First-principles data

Formula  Symmetry  System  measured  Method  Remark  Result
PtSe₂  -  isolated sheet, +1.5% biaxial strain in its plane  -  DFT (PBE)  without LO-TO splitting  maximum zone-center phonon frequency (no LO-TO splitting) 222 cm-1
orthorhombic Ge₂NiPd  Pmn2₁  +2.4% uniaxial strain along [010]  -  DFT (PBEsol)  doubtful  E(ε) − E(0) 2.658 meV atom⁻¹
tetragonal BaCaO₆Ti₂  I4mm  -  -  rigid-ion Morse (force field)  doubtful: it relaxed to a cell whose proportions differ from the given one's by over 8%  bulk modulus B0 168 GPa
rhombohedral AgF₂Li  R-3m  -  -  r2SCAN meta-GGA  -  static εr 8.1
ZrO2  P42/nmc  -  ZrO2 (phase not stated): formation enthalpy -1100.6 kJ/mol (298 K)  r2SCAN meta-GGA  doubtful: it includes the strain energy of another functional's geometry  ΔEf -3.76 eV atom⁻¹
hexagonal AlLuO₆Sc₂  P-6m2  -  -  LAK  -  volume per atom 12.3 Å³/atom
cubic Fe₂Se₄Zn  Fd-3m  -  -  DFT (PBE)  not the ground state  N(E) within ~0.4 eV of EF 0.883 states/eV per atom; spin polarisation in the vicinity of the Fermi level -71.84 %; largest single-site spin moment (m_max) 0.988 μ_B
orthorhombic BrNTa  Cmmm  at 6 GPa  -  HSE06 hybrid DFT  -  calculated E_gap 0.00 eV
monoclinic C₅GeSi₄Sn₂  Pm  +2.4% uniaxial strain along [100]  -  DFT-LDA  -  N(E) within ~0.4 eV of EF 0.100 states/eV per atom
tetragonal Pt₂Si  I4/mmm  -  -  CHGNet 0.3.0 (machine-learned potential)  doubtful  wavenumber of the lowest-lying optical phonon at the Brillouin zone centre (negative if imaginary) 96.20 cm-1
orthorhombic Br₄Cs₂Zn  Pnma  +1% uniaxial strain along [010]  unstrained Br4Cs2Zn (Pnma): volume 38.24 Å³/atom (diffraction)  PET-MAD-S 1.6 (machine-learned potential)  -  volume per atom 38.5 Å³/atom
tetragonal N₅VW₄  I4/m  -  -  MACE-MPA-0 (machine-learned potential)  -  volume per atom 10.1 Å³/atom
monoclinic Nb₂Se₅  C2/m  -  -  DFT (PBE)  -  ΔEf -0.45 eV atom⁻¹
cubic AlLaO₃  -  -1% biaxial strain in the (001) plane  unstrained AlLaO3 (perovskite, R-3c): density 6.532 g/cm³ (from unit-cell volume)  DFT (PBE)  -  density ρ 6.491 g/cm3; average nearest-neighbor distance ⟨dNN⟩ 2.050 Å; shortest O nearest-neighbour distance 1.887 Å; distance from oxygen to the furthest atom in its first coordination sphere 1.921 Å; lattice strain Δd/d0 of the (001) planes 0.766 %
cubic BiCs₂F₆Rb  Fm-3m  -  volume 22.96 Å³/atom (diffraction)  AM05  -  volume per atom 24.2 Å³/atom
trigonal MgO₃Zn₂  P3m1  +3% biaxial strain in the (0001) plane  -  GLLB-SC  -  mh* (harmonic average over directions) 1.132 m_0
tetragonal Cs₂CuF₆Ni  P4/mmm  -  -  PBE+U  -  largest single-site spin moment (m_max) 1.850 μ_B
cubic CuSe  Fm-3m  -  -  r2SCAN+rVV10  doubtful: it includes the strain energy of another functional's geometry  total energy with respect to the P63/mmc structure 36.19 meV atom⁻¹
orthorhombic NbSi₆Ta₂  C222  -  -  RPBE  doubtful: it includes the strain energy of another functional's geometry  ΔEf -0.47 eV atom⁻¹
GeHf5N8  I-4  -  -  DFT (PBE)  -  volume per atom 13.3 Å³/atom
trigonal MoTa₂  P-3m1  -  -  EAM (force field)  -  arithmetic mean of the Voigt and Reuss shear moduli 86.52 GPa; VRH Young's modulus 229.3 GPa; stiffness matrix element C11 341.0 GPa; stiffness matrix element C12 161.2 GPa; stiffness matrix element C13 152.5 GPa; stiffness matrix element C33 350.3 GPa
S₃SeSn₂  -  isolated sheet  -  DFT (PBEsol)  doubtful  CBM depth below vacuum 5.19 eV
orthorhombic MgPd₃  Cmmm  -  -  vdW-DF-C09  doubtful: the average over energy may be far from the value at the Fermi level itself, and can even change the other way  N(E) within ~0.2 eV of EF 0.645 states/eV per atom; Fermi velocity averaged over the Fermi surface 4.363 10⁵ m/s
rhombohedral Al₃BiO₆  R3  -  -  DFT (PBE)  -  a 5.141 Å; c 13.57 Å; density ρ 6.189 g/cm3; average nearest-neighbor distance ⟨dNN⟩ 1.943 Å
beta-quartz O₂Si  -  -  volume 13.23 Å³/atom (diffraction)  r2SCAN meta-GGA  -  volume per atom 13.7 Å³/atom
orthorhombic AsNb₂P  Imm2  -  -  PET-OMAD-S (machine-learned potential)  without LO-TO splitting  maximum zone-center phonon frequency (no LO-TO splitting) 361 cm-1
trigonal BN₆Sc₄Y  P3m1  -  -  r2SCAN meta-GGA  -  electron band mass 0.35 m_0
VNbCN  R3m  -0.8% biaxial strain in the (0001) plane  -  r2SCAN meta-GGA  -  a 3.028 Å; c 14.96 Å; density ρ 7.123 g/cm3; average nearest-neighbor distance ⟨dNN⟩ 2.104 Å; shortest V nearest-neighbour distance 2.023 Å; distance from vanadium to the furthest atom in its first coordination sphere 2.203 Å
alpha-quartz GeO2  P3221  -  -  WC  -  electron band mass 0.40 m_0
tetragonal C₂TaW  P4/mmm  -  -  DFT (PBEsol)  -  stiffness matrix element C13 127.6 GPa; stiffness matrix element C33 812.0 GPa; stiffness matrix element C44 170.0 GPa; Hill-averaged Poisson ratio 0.254; speed of sound (longitudinal, polycrystalline) 6.567 km/s; shear sound speed (polycrystalline) 3.772 km/s
tetragonal Hg₂SeTe  P-4m2  -  -  DFT (PBEsol)  -  wavenumber of the lowest-lying optical phonon at the Brillouin zone centre (negative if imaginary) 19.33 cm-1
Ta2NbW2C5  C2/m  -  -  DFT (PBEsol)  -  N(E) within ~0.2 eV of EF 0.394 states/eV per atom